Simulation summary

RhP3 (Im-3); rev-vdW-DF2 (remark: not checked against measurements); formation energy (from solid Rh and black phosphorus): -0.6 eV/atom
Co5B16 (Pmma); r2SCAN+rVV10//rev-vdW-DF2 (remark: not checked against measurements); formation energy: -0.1 eV/atom
Ti2CN (I41/amd); RPBE on rescaled r2SCAN geometries; formation energy: -1.2 eV/atom
tetragonal pentamolybdenum trisilicide; RPBE//rev-vdW-DF2; formation energy: -0.4 eV/atom [measured: formation enthalpy -285 kJ/mol (298 K)]
B2 rhodium aluminide (Pm-3m); rev-vdW-DF2 in VASP; formation energy: -1.1 eV/atom [measured: formation enthalpy -212.7 kJ/mol, or -1.102 eV/atom (powder, direct synthesis calorimetry)]
orthorhombic Ru2Si (Pnma); r2SCAN+rVV10//rev-vdW-DF2; formation energy: -0.4 eV/atom
cubic AlIr (Pm-3m); r2SCAN; formation energy: -1.1 eV/atom [measured: formation enthalpy -185 kJ/mol (give or take 0.018, by direct synthesis calorimetry)]
beta-Mo8O23; r2SCAN+rVV10//rev-vdW-DF2 (remark: not checked against measurements); formation energy: -2.1 eV/atom [measured: formation enthalpy -5823.8 kJ/mol (298 K)]
trigonal Nb2N (diniobium nitride) (P-31m); PBEsol on r2SCAN geometries; formation energy: -1.1 eV/atom [measured: formation enthalpy -255.6 kJ/mol (298.15 K, combustion bomb calorimetry)]
sigma-phase AlTa2; RPBE//rev-vdW-DF2; formation energy: -0.3 eV/atom [measured: formation enthalpy -34.2 kJ/mol (298 K, Knudsen effusion mass spectrometry)]
hexagonal Al3Zr4 (P6/mmm); r2SCAN+rVV10//rev-vdW-DF2; formation energy: -0.5 eV/atom
cubic NiP3 (nickel triphosphide) (Im-3); rev-vdW-DF2 (remark: not checked against measurements); formation energy (from solid Ni and black phosphorus): -0.3 eV/atom